Calculated properties

Within r²SCAN, Si2GeSn (P3m1) (-1.6% uniaxial strain along [11-20]) is found to have a density of states within about 0.2 eV of the Fermi level of 0.034 states/eV per atom.
Within GLLB-SC, Cs2NaInCl6 (Fm-3m) (-1.6% biaxial strain in the (001) plane) is found to have a mean electron effective mass of 0.55 m_e.
Within SevenNet-l3i5 (machine-learned potential), Ni2PtCo2 (R3m) is found to have a shear modulus (Hill average) of 75.51 GPa, a Young's modulus (Hill average) of 195.7 GPa, an elastic constant C11 of 321.3 GPa, an elastic constant C12 of 147.3 GPa, an elastic constant C13 of 76.43 GPa and an elastic constant C33 of 233.3 GPa.
Experimentally, PbS (Fm-3m) has a volume of 25.98 Å³/atom (200 K, diffraction). Within rev-vdW-DF2, PbS (Cmcm) is found to have a volume of 26 Å³/atom.
TiGeC2 (P6_3mc) was studied in PET-MAD-S 1.6 (machine-learned potential) (remark: without LO-TO splitting), where its highest zone-center phonon frequency equals 724 cm-1.
A sheet of SnGeS2 was studied in rev-vdW-DF2, where its ionization energy equals 5.0 eV.
Within r²SCAN, TiAl3 (Cmmm) is found to have a density of states within about 0.2 eV of the Fermi level of 0.502 states/eV per atom and a mean Fermi velocity of 4.953 10⁵ m/s.
Within GGA-PBEsol, La4O3Se3 (P2/m) is found to have a formation energy of -2.5 eV/atom.
In the lab, InP (F-43m) shows a shear modulus of 34.3 GPa (isotropic average of measured elastic constants), a Young's modulus of 92 GPa (zincblende, single crystal, 300 K, any direction within (111) plane, derived from measured elastic constants, ultrasound velocity), a C11 of 101.1 GPa, a C12 of 58 GPa (zincblende) and a C44 of 46 GPa (cubic ZnS structure). zinc-blende InP (F-43m) was studied in r²SCAN+D4, where its shear modulus (Hill average) equals 34.90 GPa, its Young's modulus (Hill average) equals 89.55 GPa, its elastic constant C11 equals 98.47 GPa, its elastic constant C12 equals 53.87 GPa and its elastic constant C44 equals 47.13 GPa.
Within PBE+D3(BJ)+SOC, CuSe (P4/nmm) (-2.25% uniaxial strain along [100], other dimensions held) is found to have a calculated band gap of 0.0 eV.
ZrSiN2O (Cc) was studied in MACE-MPA-0 (machine-learned potential), where its volume equals 16 Å³/atom.
Within GGA-PBEsol, BAl5N5P (P3m1) (uniaxial strain ε = +2.4% along [0001]) is found to have a calculated band gap of 1.2 eV.
GaAlN2 (P3m1) was studied in HSE, where its calculated band gap equals 3.9 eV.
Within PET-OMAD-S (machine-learned potential), NbVCP (R3m) is found to have a bulk modulus of 212 GPa.
Measurements on unstrained Si3N4 (P31c) find an optical gap of 5.6 eV (powder, diffuse reflectance edge). Within DFT-LDA, α-trisilicon tetranitride (+2.4% (0001) biaxial strain) is found to have a calculated smallest direct gap of 4.140 eV.
Within GFN1-xTB (tight binding), Ge3Si2C (P3m1) is found to have a lowest optical phonon at the zone centre (negative if imaginary) of 57.51 cm⁻¹.
Within DFT-LDA, magnesium tin nitride (R3m) is found to have a volume of 14 Å³/atom.
Within GGA-PBEsol, CrWN2 (P-6m2) (-1.5% biaxial strain in the (0001) plane) is found to have a lattice constant a of 2.750 Å, a lattice constant c of 5.431 Å, a density of 12.31 g/cm³, a mean distance to the nearest neighbour of 2.073 Å, a shortest distance from Cr to its first shell of neighbours of 2.057 Å and a longest distance from Cr to its first shell of neighbours of 2.057 Å.
TaTiBa2O6 (P4/mmm) (+2.4% (100) biaxial strain, out-of-plane dimension fixed) was studied in GGA-PBE, where its density of states within about 0.2 eV of the Fermi level equals 0.242 states/eV per atom.
Within GGA-PBEsol, GeSi11C2 (R3m) (+2.4% biaxial strain in the (0001) plane) is found to have a density of states within about 0.4 eV of the Fermi level of 0.102 states/eV per atom, an energy relative to the unstrained cell of 11.48 meV/atom and a mean in-plane stress, positive in tension of 4.402 GPa.
Al3InSc4N8 (C2/m) was studied in GGA-PBEsol, where its hole mass (harmonic mean over directions) equals 0.449 m_e.
Ga3InN2AsP (Cm) was studied in GGA-PBE, where its volume equals 18 Å³/atom.
BiAgLi2 (Pm-3m) was studied in DFT-LDA (remark: doubtful), where its density of states within about 0.4 eV of the Fermi level equals 0.340 states/eV per atom and its energy relative to the Fm-3m order equals 77.97 meV/atom.
Al3In3P4As2 (Cm) (+0.8% (010) biaxial strain) was studied in PBEsol+D3, where its hole mass (harmonic mean over directions) equals 0.248 m_e.
Within MACE-MPA-0 (machine-learned potential), SnCd2SiO6 (R3) (remark: without LO-TO splitting) is found to have a highest zone-center phonon frequency of 652 cm-1.
Within GGA-PBE, RbYHf2O6 (P4/mmm) is found to have a formation energy of -3.2 eV/atom.
Within GGA-PBEsol, Hf4ZrW3C8 (Cm) (-2.4% biaxial strain in the (001) plane) is found to have a longest distance from W to its first shell of neighbours of 2.380 Å and a strain normal to the (001) plane of 1.683 %.
In experiments on unstrained NiSb (P63/mmc), the volume is 17.22 Å³/atom (diffraction). Within GGA-PBEsol, breithauptite (NiSb) (P63/mmc) (-1% biaxial strain in the (0001) plane) is found to have a volume of 17 Å³/atom.
Within GGA-PBEsol, In6P5As (C222) (+2.4% (001) biaxial strain) (remark: doubtful: the gap is so narrow that the bands may be crossed or inverted) is found to have a calculated band gap of 0.1 eV.
Within rigid-ion Morse (force field), a 2D sheet of nickelous oxide (under an in-plane biaxial strain of +0.75%) is found to have an energy relative to the unstrained cell of 2.328 meV/atom and a mean in-plane stress, positive in tension of 1.212 N/m.
GaInY2O6 (R3) (at 8 GPa) was studied in GGA-PBEsol, where its volume equals 12 Å³/atom.
Pb4As2O (I4/mmm) was studied in GGA-PBE (remark: doubtful: it includes the strain energy of another functional's geometry), where its formation energy equals -0.2 eV/atom.